With LDA, we obtain for BeZn3S3Se in P3m1 a computed energy band gap of 2.4 eV.

With mBEEF, we obtain for LaTeSe2O in P4/nmm (remark: doubtful: it includes the strain energy of another functional's geometry) a formation energy per atom of -1.7 eV atom⁻¹.

Calculations on triclinic Pd2Au8InSn in P-1 ((001) plane strained biaxially by -2.25%, remaining dimensions unchanged) with PBEsol (remark: doubtful) yield a strain energy per atom of 19.52 meV per atom.

With WC, we obtain for Hf5Ru3 in P4/mmm (on the lattice of Ti5Ru3) a N(E) within ~0.2 eV of EF of 0.554 states/eV per atom.

Calculations on trigonal Al2B6N5P3 in P3m1 (+2% [1-100] uniaxial strain) with r2SCAN0 yield a computed smallest direct gap of 2.462 eV and a median energy of optical excitations of 9.230 eV.

With PBEsol+DMFT, we obtain for Mn2CoIn in F-43m (+3.6% biaxial strain in the (001) plane, other dimensions held) a largest paramagnetic-state d-shell local moment at long times of 3.501 Bohr magnetons and a largest equal-time local magnetic moment of any d shell of 3.671 Bohr magnetons.

Calculations on orthorhombic Ti2Mo5Co in Pmmm with PET-OMat-S (machine-learned potential) yield a softest optical mode frequency at q = 0 (negative if unstable) of 109.7 1/cm.

Calculations on trigonal CdGe3C2 in P3m1 with PBEsol yield a volume of 17 A^3/atom.

With vdW-DF, we obtain for Nb4CoPt3Al4 in Pm a computed energy band gap of 0.0 eV.

With HISS, we obtain for rhombohedral AgAl4 in R-3m a N(E) within ~0.2 eV of EF of 0.242 states/eV per atom.

Calculations on orthorhombic LaPdInGa2 in Imm2 (ε_biax = +1.5% in the (100) plane) with SevenNet-l3i5 (machine-learned potential) yield a strain energy per atom of 2.428 meV per atom and a mean in-plane stress σ∥ (positive = tensile) of 1.180 GPa.

Calculations on orthorhombic Fe4CoNi2 in Fmm2 with r2SCAN yield a N(E) within ~0.2 eV of EF of 0.653 states/eV per atom, a spin polarization P close to the Fermi level of -58.56 % and a largest on-site spin moment of 2.913 Bohr magnetons.

Calculations on tetragonal Ga7N2P5 in I-4m2 (+1.5% [001] uniaxial strain) with r2SCAN yield an electron effective mass of 0.12 m_0.

With PBEsol, we obtain for CoTi2Se4 in C2/m a formation energy per atom of -1.0 eV atom⁻¹.

With AK13, we obtain for monoclinic C14H24Si2 in C2/m (under 0.5 GPa pressure) (remark: doubtful) an electron effective mass of 4.94 m_0.

With PBEsol+DMFT, we obtain for trigonal BaRhSbO6 in P-31c (lattice parameters set to BaRhBiO6 values) a largest paramagnetic-state d-shell local moment at long times of 1.380 Bohr magnetons and a largest equal-time local magnetic moment of any d shell of 1.878 Bohr magnetons.

Calculations on monoclinic HfTi2CrC4 in C2/m with SOGGA yield a N(E) within ~0.2 eV of EF of 0.422 states/eV per atom, a spin polarization P close to the Fermi level of 45.63 % and a largest on-site spin moment of 1.460 Bohr magnetons.

With HSE06, we obtain for rhombohedral ordered In0.2Ga0.2Al0.6Sb in R3m a computed energy band gap of 0.9 eV.

With r2SCAN, we obtain for tetragonal ordered Sr0.5Ca0.5Pt2Sb2 in P4mm (ε_biax = +4.5% in the (001) plane) a (001) out-of-plane strain of -5.616 %.

With HSE06, we obtain for monoclinic ordered KInS1.5Te0.5 in C2 (ε_biax = -1% in the (010) plane) a lattice parameter along the a axis of 11.73 Å, a lattice parameter b of 7.278 Å, a lattice parameter c of 7.356 Å, a mass density of 3.437 g cm⁻³, a mean NN distance of 2.663 Å and a shortest center-to-vertex distance in the Te coordination polyhedron of 2.786 Å.

Calculations on Ti4CrC2N3 in R3m with PET-OMat-S (machine-learned potential) yield a c44 of 171.0 GPa, a Poisson's ratio νH in the Hill approximation of 0.226, a speed of sound (longitudinal, polycrystalline) of 9.354 km/s, an isotropic aggregate VS of 5.568 km/s and a ΘD (elastic) of 861.5 K.

Calculations on hcp Rb with PET-OMat-S (machine-learned potential) yield a G_VRH of 1.68 GPa, an E_VRH of 4.23 GPa, a structural energy difference ΔE relative to the bcc phase of -1.60 meV per atom, a Poisson's ratio νH in the Hill approximation of 0.260, a speed of sound (longitudinal, polycrystalline) of 1.823 km/s and an isotropic aggregate VS of 1.038 km/s. Measurements on Rb (bcc, Im-3m) find a shear modulus of 0.91 GPa (298 K, annealed), a Young's modulus of 2.35 GPa (298 K), a Poisson's ratio of 0.292, a longitudinal speed of sound of 1430 m/s (293 K) and a transverse speed of sound of 770 m/s.

With r2SCAN, we obtain for SrTa4O11 in P6322 (at 4 GPa) a volume of 13 A^3/atom. In the lab, SrTa4O11 (P6322) at ambient pressure shows a volume of 13.05 Å³/atom (295 K, diffraction).

With r2SCAN, we obtain for tetragonal ordered Hf0.5Ti0.5Rh3 in P4/mmm (ε_biax = +2.4% in the (001) plane) a lattice parameter along the a axis of 5.616 Å, a lattice parameter c of 3.762 Å, a mass density of 11.81 g cm⁻³, a mean NN distance of 2.714 Å, a shortest center-to-vertex distance in the Hf coordination polyhedron of 2.778 Å and a d_max from Hf to its first coordination shell of 2.808 Å.